r2SCAN+rVV10 predicts that ZrNbGe$_{4}$ (space group F222) (remark: doubtful: it includes the strain energy of another functional's geometry) has a formation energy from the elements of -0.46 eV per atom.
DFT-PBEsol gives a 2D sheet of WSSe (biaxial in-plane strain ε = +1.5%) a nearest-neighbor distance averaged over all atoms of 2.453 Å, a distance between the outermost atomic planes of 3.208 Å, a min. Se–1NN distance of 2.529 Å and a maximum first-shell Se–neighbour separation r$_{max}$ of 2.529 Å.
DFT-PBE gives NaAgS (space group I4/mmm) an incompressibility of 22 GPa.
DFT-PBEsol gives ordered InGa$_{0.5}$Al$_{0.5}$O$_{3}$ (space group P-6m2) a G$_{H}$ of 83.31 GPa, an isotropic Young's modulus in the Voigt–Reuss–Hill (VRH) scheme of 218.3 GPa, a C$_{11}$ of 289.4 GPa, a C$_{12}$ of 152.5 GPa and a C$_{13}$ of 136.0 GPa.
DFT-r2SCAN predicts that ordered PbS$_{0.5}$Se$_{0.5}$ (space group P4/mmm) has an average volume per atom of 28.1 A^3/atom.
LAK predicts that HfMoN2 (space group P-6m2) (at 12 GPa) has a D(E) averaged from about 0.2 eV below to about 0.2 eV above E$_{F}$ of 0.225 states/eV per atom and a mean magnitude of the group velocity on the Fermi surface of 2.186 10⁵ m/s.
PET-OMAD-S (machine-learned potential) gives 39R-SiC (space group R3m) (+1.5% biaxial strain in the (0001) plane) an average volume per atom of 10.6 A^3/atom. When unstrained SiC (P3m1) is measured, the volume is 10.33 Å³/atom (diffraction).
PET-MAD-S 1.6 (machine-learned potential) predicts that CaHfS3 (space group P3m1) (remark: doubtful: it relaxed to a cell whose proportions differ from the given one's by over 8%) has a C$_{11}$ of 78.03 GPa, a C$_{12}$ of 78.45 GPa, a C$_{13}$ of 55.87 GPa, a C$_{33}$ of 86.56 GPa and a C$_{44}$ of 38.80 GPa.
DFT (LDA) predicts that CuAu-ordered GaSb$_{0.5}$As$_{0.5}$ (+1.6% biaxial strain in (110), no Poisson relaxation) has a frequency of the lowest Γ-point optical mode (negative values denote imaginary frequencies) of 64.88 1/cm.
MS2 predicts that Ge$_{11}$Si (space group Cm) (remark: doubtful: the gap is so narrow that the bands may be inverted) has a hole effective mass (harmonic mean over directions) of 0.044 m_0.
DFT-PBEsol gives KScPb$_{2}$O$_{6}$ (space group Amm2) a formation energy from the elements of -1.51 eV per atom.
SevenNet-0 (machine-learned potential) predicts that CsYTi$_{2}$O$_{6}$ (space group P4/mmm) has a formation energy from the elements of -2.89 eV per atom.
PBE+D3(BJ) gives Ga$_{3}$Sb$_{2}$PAs$_{4}$ (space group R3m) a formation energy from the elements of 0.02 eV per atom.
rev-vdW-DF2 gives MoSSe (space group P-6m2) (+3% [11-20] uniaxial strain) a ⟨ε$_{⊥}$⟩ of -0.613 %.
DFT-PBEsol predicts that WSi2 (space group P6/mmm) (remark: doubtful) has a D(E) averaged from about 0.2 eV below to about 0.2 eV above E$_{F}$ of 0.424 states/eV per atom.
DFT-PBEsol predicts that ordered Ge$_{0.2}$Si$_{0.8}$C (space group P3m1) has an average volume per atom of 10.7 A^3/atom.
DFT-r2SCAN gives ordered Mg$_{0.5}$Zn$_{0.5}$Sn$_{2}$O$_{5}$ (space group Amm2) (+2% isotropic strain within the (001) plane) a cell parameter a of 10.46 Å, a length of lattice vector b of 4.024 Å, a c-axis lattice parameter of 10.19 Å, a theoretical density of 5.611 g cm⁻³, a nearest-neighbor distance averaged over all atoms of 2.021 Å and a min. Zn–1NN distance of 1.953 Å.
PBE+D3(BJ) gives ordered GaTe$_{0.5}$Se$_{0.5}$ (space group P-3m1) (-2.4% [0001] uniaxial strain) a frequency of the lowest Γ-point optical mode (negative values denote imaginary frequencies) of 23.58 1/cm.
HSE06@PBE predicts that ordered Mg$_{0.25}$Cd$_{0.25}$Zn$_{0.5}$O (space group P3m1) (at 4 gigapascals) has a calculated E$_{g}$ of 2.06 eV.
DFT (LDA) predicts that a 2D sheet of ordered In$_{0.5}$Ga$_{0.5}$S (using the InGaSe$_{2}$ cell parameters) has a calculated minimum vertical band gap of 1.417 eV.
PBE+D3(BJ) predicts that ordered W$_{0.5}$Mo$_{0.5}$SSe (space group P-6m2) (-4.5% isotropic strain within the (0001) plane) (remark: without LO-TO splitting) has a highest-frequency Γ mode without LO–TO splitting of 444 1/cm.
EAM (force field) gives TiAl (space group P-6m2) (+2% biaxial strain in the (0001) plane, other dimensions held) a frequency of the lowest Γ-point optical mode (negative values denote imaginary frequencies) of 165.7 1/cm.
DFT-PBE predicts that face-centered tetragonal In has an average volume per atom of 27.5 A^3/atom. When In (I4/mmm) is measured, the volume is 26.14 Å³/atom (diffraction).
rev-vdW-DF2 predicts that ordered W$_{0.5}$Mo$_{0.5}$Se$_{2}$ (space group P-6m2) (+1.6% isotropic strain within the (0001) plane) has a lattice strain perpendicular to the (0001) planes of -0.742 %.
SCAN predicts that Cs$_{2}$YAsSe (space group P-6m2) (remark: doubtful: it includes the strain energy of another functional's geometry) has a formation energy from the elements of -0.83 eV per atom.
DFT-PBEsol predicts that HfGe$_{4}$SiN$_{8}$ (space group R3m) has an elastic-constant Debye temperature T$_{D}$ of 629.9 K.
HSE06@PBE gives Ca$_{4}$PBiO (space group I4mm) (+1% biaxial strain in (100), no Poisson relaxation) a calculated minimum vertical band gap of 2.034 eV.
MACE-MPA-0 (machine-learned potential) gives InRuF4 (space group P-43m) a frequency of the lowest Γ-point optical mode (negative values denote imaginary frequencies) of 69.57 1/cm.
SevenNet-l3i5 (machine-learned potential) predicts that Cs2InPBr6 (space group P4/mmm) has a formation energy from the elements of -1.07 eV per atom.
CHGNet 0.3.0 (machine-learned potential) predicts that SrCaZrPtO6 (space group Pmmm) has a frequency of the lowest Γ-point optical mode (negative values denote imaginary frequencies) of -340.7 1/cm.
GW (G₀W₀@PBE) gives ordered LiTa$_{0.5}$Nb$_{0.5}$O$_{3}$ (space group P4/m) a calculated E$_{g}$ of 3.16 eV.
DFT-PBEsol gives HfTi2ZrO8 (space group Pmm2) a maximum first-shell Hf–neighbour separation r$_{max}$ of 2.141 Å.